First-principles data

crystal; space group; system; theory; remark; volume per atom [Å³/atom]; observed
ZnK2CdF6; P4/mmm; at 3 GPa; DFT-HSE06; -; 15; -
Ba4Zn6AlTlSn8; I-42m; -; DFT-r2SCAN; -; 27; -
CaLaSe2; P4/mmm; (001)-plane biaxial strain: -1.5%; PBEsol+SOC; -; 26; -
TbMnSb2; P4/nmm; -; PET-OMat-S (machine-learned potential); -; 24; -
Ga2Te2S3; C2/m; -; PBEsol+D3; doubtful: it relaxed to a cell whose proportions differ from the given one's by over 8%; 24; -
SnPb4Se5; R-3m; -; DFT-PBEsol; -; 28; -
PtTe2; P-3m1; (0001)-plane biaxial strain: -1%; DFT-r2SCAN; doubtful; 26; unstrained PtTe2 (P-3m1): volume 24.43 Å³/atom (diffraction)
B20 CrSi; -; (111)-plane biaxial strain: -1.5%; DFT-PBEsol; -; 12; unstrained CrSi (P213): volume 12.33 Å³/atom (diffraction)